First-principles data

In the lab, GaAs (F-43m) at ambient pressure shows a shear modulus of 46.6 GPa and a C11 of 118.8 GPa (single crystal, 293 K, ultrasonic). In the lab, GaAs (zincblende, F-43m) at ambient pressure shows a Young's modulus of 120 GPa, a C12 of 53.8 GPa (300 K, recommended value) and a C44 of 60 GPa (298 K). With DFT (PBEsol), we obtain for zincblende gallium arsenide (space group No. 216) (P = 4 GPa) a G_H of 44.79 GPa, a VRH Young's modulus of 114.7 GPa, an elastic stiffness coefficient c11 of 127.1 GPa, an elastic stiffness coefficient c12 of 66.68 GPa and an elastic stiffness coefficient c44 of 58.35 GPa. In the lab, CdSe (P63mc) shows a shear modulus of 15.3 GPa, a Young's modulus of 50 GPa, a C11 of 74.6 GPa, a C12 of 45.2 GPa and a C13 of 39.26 GPa (single crystal, 298 K). Calculations on wurtzite cadmium selenide (space group No. 186) with DFT (PBEsol) yield a G_H of 14.81 GPa, a VRH Young's modulus of 40.60 GPa, an elastic stiffness coefficient c11 of 72.98 GPa, an elastic stiffness coefficient c12 of 44.54 GPa and an elastic stiffness coefficient c13 of 38.01 GPa. Calculations on GaScN2 (space group No. 166) with PET-MAD-S 1.6 (machine-learned potential) yield a G_H of 132.0 GPa, a VRH Young's modulus of 332.1 GPa, an elastic stiffness coefficient c11 of 444.6 GPa, an elastic stiffness coefficient c12 of 144.8 GPa, an elastic stiffness coefficient c13 of 103.0 GPa and an elastic stiffness coefficient c33 of 470.2 GPa. With DFT (PBEsol), we obtain for Cd2STe (space group No. 115) (-0.75% equibiaxial strain in (001)) a G_H of 14.70 GPa, a VRH Young's modulus of 40.23 GPa, an elastic stiffness coefficient c11 of 77.65 GPa, an elastic stiffness coefficient c12 of 31.10 GPa and an elastic stiffness coefficient c13 of 44.57 GPa. With DFT (PBEsol), we obtain for KYS2 (space group No. 166) (-0.75% equibiaxial strain in (0001)) a G_H of 30.77 GPa, a VRH Young's modulus of 76.39 GPa, an elastic stiffness coefficient c11 of 100.1 GPa, an elastic stiffness coefficient c12 of 27.80 GPa and an elastic stiffness coefficient c13 of 27.11 GPa. Calculations on rocksalt barium sulfide (-2.4% equibiaxial strain in (110)) with DFT (PBEsol) yield a G_H of 27.55 GPa, a VRH Young's modulus of 70.40 GPa, an energy relative to the unstrained structure of 11.17 meV atom⁻¹, an avg. in-plane stress (+ = tension) of -2.283 GPa and an isotropic Poisson ratio (VRH) of 0.278. Calculations on WNbMo2 (space group Fm-3m) with DFT (r2SCAN) yield a G_H of 114.6 GPa, a VRH Young's modulus of 299.9 GPa, an elastic stiffness coefficient c11 of 470.5 GPa, an elastic stiffness coefficient c12 of 155.1 GPa, an elastic stiffness coefficient c44 of 92.39 GPa and a direction-averaged ω_p of 7.611 eV. With DFT (PBEsol), we obtain for In2AlP3 (space group No. 119) a G_H of 35.96 GPa, a VRH Young's modulus of 92.67 GPa, an elastic stiffness coefficient c11 of 129.9 GPa, an elastic stiffness coefficient c12 of 33.73 GPa and an elastic stiffness coefficient c13 of 57.21 GPa. Calculations on SrCd3O4 (space group No. 221) with DFT (PBEsol) yield a G_H of 56.27 GPa, a VRH Young's modulus of 146.9 GPa, a max. Γ phonon freq. (computed cell) of 439.9 cm-1, an alloy formation enthalpy from the Fm-3m parent compounds CdO and SrO of 28.72 meV atom⁻¹, an isotropic Poisson ratio (VRH) of 0.306 and a longitudinal wave velocity of the polycrystalline aggregate of 5.261 km/s. With DFT (LDA), we obtain for InBP2 (space group No. 115) a G_H of 57.72 GPa, a VRH Young's modulus of 146.7 GPa, an elastic stiffness coefficient c11 of 183.7 GPa, an elastic stiffness coefficient c12 of 44.50 GPa, an elastic stiffness coefficient c13 of 75.99 GPa and an elastic stiffness coefficient c33 of 211.0 GPa. Calculations on anti-CdCl2-type cesium oxide (P = 4.5 GPa) with PET-OMAD-S (machine-learned potential) yield a G_H of 7.12 GPa, a VRH Young's modulus of 19.86 GPa, an elastic stiffness coefficient c11 of 63.16 GPa, an elastic stiffness coefficient c12 of 34.93 GPa, an elastic stiffness coefficient c13 of 18.33 GPa and an elastic stiffness coefficient c33 of 36.07 GPa. As measured, KI (Fm-3m) at ambient pressure has a shear modulus of 6 GPa, a Young's modulus of 15 GPa (polycrystal, 298 K) and a C11 of 27 GPa (single crystal, 298 K). As measured, KI (cubic, Fm-3m) at ambient pressure has a C44 of 3.64 GPa (single crystal, 300 K). As measured, KI (rock salt, Fm-3m) at ambient pressure has a Poisson's ratio of 0.283 (single crystal, 300 K, Hill average of single-crystal constants, ultrasonic pulse). As measured, KI (rocksalt, Fm-3m) at ambient pressure has a C12 of 4.3 GPa. With PET-OMAD-S (machine-learned potential), we obtain for rocksalt potassium iodide (P = 1 GPa) a G_H of 6.30 GPa, a VRH Young's modulus of 16.88 GPa, an elastic stiffness coefficient c11 of 41.19 GPa, an elastic stiffness coefficient c12 of 5.75 GPa, an elastic stiffness coefficient c44 of 2.60 GPa and an isotropic Poisson ratio (VRH) of 0.340. With PET-OMAD-S (machine-learned potential), we obtain for B2 ScIr (space group No. 221) a G_H of 64.03 GPa, a VRH Young's modulus of 170.0 GPa, an elastic stiffness coefficient c11 of 218.1 GPa, an elastic stiffness coefficient c12 of 137.0 GPa, an elastic stiffness coefficient c44 of 86.97 GPa and an isotropic Poisson ratio (VRH) of 0.327. In experiments on CaF2 (Fm-3m), the shear modulus is 42.4 GPa (fluorite, 298 K), the Young's modulus is 96 GPa, the C11 is 165 GPa (293 K), the C12 is 44.62 GPa (fluorite, single crystal, 295.5 K, adiabatic) and the C44 is 33.8 GPa (cubic, single crystal, 298 K). Calculations on fluorite calcium fluoride with DFT (PBEsol) yield a G_H of 42.22 GPa, a VRH Young's modulus of 109.0 GPa, an elastic stiffness coefficient c11 of 166.8 GPa, an elastic stiffness coefficient c12 of 47.02 GPa and an elastic stiffness coefficient c44 of 33.32 GPa. Calculations on half-Heusler LuPdSb (space group F-43m) with DFT (LDA) yield a G_H of 53.10 GPa, a VRH Young's modulus of 137.8 GPa, an elastic stiffness coefficient c11 of 173.5 GPa, an elastic stiffness coefficient c12 of 83.65 GPa and an elastic stiffness coefficient c44 of 59.40 GPa. With DFT (PBEsol), we obtain for Ba2AlTaO6 (space group Fm-3m) a G_H of 105.0 GPa, a VRH Young's modulus of 262.9 GPa, an isotropic Poisson ratio (VRH) of 0.251, a longitudinal wave velocity of the polycrystalline aggregate of 6.419 km/s and an isotropic aggregate V_S of 3.699 km/s.